Simulation summary

Task: estimate the revTPSS result for NbCuKN2 (P-4m2, #115) ((100)-plane biaxial strain: +0.8%).
Answer: computed band-gap energy 0.00 eV

Q: What does GGA-PBEsol give for SnCu3 (P63/mmc, #194) ((0001) biaxial strain, ε_∥ = -3%, ε_⊥ = 0)?
A: The computed band-gap energy is 0.00 eV.
Experimentally, unstrained SnCu3 (phase not stated) has a band gap of 0 eV (a metal, no gap).

Q: What does GGA-PBE give for AsAl2BN4 (Pm, #6) ((001)-plane biaxial strain: -0.75%)?
A: The a-axis lattice constant is 5.149 Å, the lattice parameter b is 2.863 Å, the c lattice constant is 5.248 Å, the mass per unit volume is 4.202 g cm⁻³, the mean nearest-neighbor separation is 1.761 Å and the min. N–1NN distance is 1.521 Å.

Q: What does optB88-vdW give for ScLuSi2O7 (C2, #5) ((100)-plane biaxial strain: +1.2%)?
A: The directionally averaged hole effective mass (harmonic mean) is 3.211 m_0.

Q: What does rev-vdW-DF2 give for Sc2Ge2Te5 (P-3m1, #164)?
A: The a-axis lattice constant is 4.168 Å, the c lattice constant is 17.06 Å, the mass per unit volume is 5.648 g cm⁻³, the mean nearest-neighbor separation is 2.915 Å, the min. Te–1NN distance is 2.843 Å and the longest Te–X distance (X = first-shell neighbor) is 3.065 Å.

Q: What does rVV10+U give for TiVO4 (Imm2)?
A: The largest on-site spin moment is 0.814 μ_B.

Task: estimate the Stillinger-Weber (force field) result for a 2D sheet of molybdenum ditelluride (MoTe2) (in-plane ε_xx = ε_yy = +2%).
Answer: strain energy E_s 9.408 meV per atom and mean in-plane stress (σ_xx + σ_yy)/2 (negative in compression) 1.956 N/m

Q: What does PBE+D3 give for Al3GaN4 (P-43m, #215) ((001)-plane biaxial strain: -0.8%)?
A: The directionally averaged hole effective mass (harmonic mean) is 0.937 m_0.

Q: What does GGA-PBE give for VTi2HfO8 (Cm, #8)?
A: The min. Hf–1NN distance is 1.985 Å and the longest Hf–X distance (X = first-shell neighbor) is 2.311 Å.

Task: estimate the GGA-PBE result for Y4PTe3 (Pm-3m, #221) (remark: doubtful).
Answer: mean density of states in a window of roughly ±0.2 eV centred on E_F 0.553 states/eV per atom

Task: estimate the DFT-LDA result for a 2D sheet of Sn2ZrHfSe8 (uniaxially strained by -2.4% along a shortest lattice vector).
Answer: work function φ 5.93 eV

Q: What does RPBE give for magnesium silicon nitride (MgSiN2) (P3m1, #156) ((0001)-plane biaxial strain: +1.5%) (remark: doubtful)?
A: The mean electronic dielectric constant ε_∞ is 4.891 and the mean long-wavelength refractive index is 2.212.

Q: What does PBEsol+D3(BJ) give for Ga4C (Pm-3m, #221)?
A: The lowest optical phonon frequency at Γ (imaginary shown as negative) is -70.45 cm^-1.

Task: estimate the r²SCAN result for TaNb3P4 (Pmm2).
Answer: volume per atom 15.9 Å³ per atom

Task: estimate the HSE result for GaSe (P63/mmc) (started as NiAs type).
Answer: computed band-gap energy 0.00 eV
When GaSe (phase not stated) is measured, the band gap is 2.0 eV (approximate value).

Task: estimate the GGA-PBEsol result for GaInPAs (I212121, #24) (-1.5% axial strain along [010] at fixed cross-section).
Answer: directionally averaged hole effective mass (harmonic mean) 0.082 m_0, strain energy E_s 1.813 meV per atom and σ_uniaxial (tensile > 0) -1.525 GPa

Q: What does GGA-PBE give for AlScB2N4 (Pm, #6) (constrained to the GaAlB2N4 lattice)?
A: The lowest optical phonon frequency at Γ (imaginary shown as negative) is 190.1 cm^-1, the mean electronic dielectric constant ε_∞ is 6.225 and the mean long-wavelength refractive index is 2.495.

Q: What does GGA-PBEsol give for Ti3HfO8 (Cm, #8) ([100]–[010] shear strain: +6.75%)?
A: The mean nearest-neighbor separation is 1.870 Å, the min. Ti–1NN distance is 1.737 Å and the longest Ti–X distance (X = first-shell neighbor) is 2.133 Å.

Q: What does GGA-PBEsol give for Al4SnZnO8 (C2/m, #12) ((001)-plane biaxial strain: +0.75%)?
A: The computed band-gap energy is 0.34 eV.

Task: estimate the GGA-PBE result for InAlN2 (P-4m2, #115) (constrained to the ScInN2 lattice).
Answer: lowest optical phonon frequency at Γ (imaginary shown as negative) 188.3 cm^-1

Task: estimate the GGA-PBEsol result for InYN2 (Cm, #8) ((010)-plane biaxial strain: +2.4%).
Answer: longest Y–X distance (X = first-shell neighbor) 2.508 Å and out-of-plane strain normal to (010) -1.325 %

Task: estimate the r²SCAN result for YSc2InN4 (P4/mmm).
Answer: directionally averaged hole effective mass (harmonic mean) 0.392 m_0

Q: What does GGA-PBE give for TaW2 (Fmmm)?
A: The lowest optical phonon frequency at Γ (imaginary shown as negative) is 116.0 cm^-1.

Task: estimate the GGA-PBEsol result for YMnCo (Imma) (-1% biaxial strain in the (001) plane).
Answer: mean density of states in a window of roughly ±0.2 eV centred on E_F 1.072 states/eV per atom, spin polarisation near the Fermi level -12.01 %, largest on-site spin moment 2.108 μ_B, strain energy E_s 1.403 meV per atom and average in-plane stress (tensile positive) -1.419 GPa

Task: estimate the DFT-LDA result for ScPb2NbO6 (Amm2) (remark: doubtful: it includes the strain energy of another functional's geometry).
Answer: E_form -2.61 eV atom⁻¹

Q: What does PBEsol+D3 give for Ag2KPS4 (I-42m, #121) (under 6 GPa)?
A: The volume per atom is 19.0 Å³ per atom.
Experiment gives Ag2KPS4 (I-42m) at ambient pressure a volume of 22.56 Å³/atom (diffraction).

Task: estimate the RPBE result for MoZrN2 (P-6m2, #187).
Answer: mean density of states in a window of roughly ±0.2 eV centred on E_F 0.427 states/eV per atom

Q: What does GGA-PBEsol give for BaGa2O4 (Cc)?
A: The ⟨d_NN⟩ (Ba site, 3-fold coordination) is 2.691 Å.

Q: What does HSE03 give for ilmenite-type manganese metastannate?
A: The magnetization M is 0.00 μB per atom.

Q: What does LAK give for MnVHf (Imma, #74)?
A: The mean density of states in a window of roughly ±0.2 eV centred on E_F is 0.507 states/eV per atom.

Q: What does DFT-LDA give for copper antimony diselenide (CuSbSe2) (R3m, #160)?
A: The mean density of states in a window of roughly ±0.2 eV centred on E_F is 0.467 states/eV per atom and the mean Fermi velocity ⟨v_F⟩ is 4.745 10⁵ m/s.

Q: What does GGA-PBEsol give for TaNbCN (Cm) (-1.2% uniaxial strain along [010])?
A: The longest C–X distance (X = first-shell neighbor) is 2.240 Å and the mean ε_trans is 0.302 %.